Computed values

HfRu$_2$Y (P4/mmm), biaxially strained by -2.4% in the (001) plane; rVV10; density of states within about 0.2 eV of the Fermi level: 0.402 states/eV per atom; mean Fermi velocity: 6.976 10⁵ m/s
AlGa$_5$N$_6$ (P3m1), biaxially strained by +2.4% in the (0001) plane; vdW-DF-cx; theoretical smallest direct gap: 1.897 eV
Heusler Ni2MnSn (Fm-3m); r²SCAN; volume: 13.6 Å³/atom; vs measured: volume 13.91 Å³/atom (diffraction)
magnesium titanium trioxide (MgTiO$_3$) (P4mm); HSE06+D3(BJ); theoretical band gap: 4.77 eV; vs measured: MgTiO3 (R-3): band gap 3.7 eV (298 K)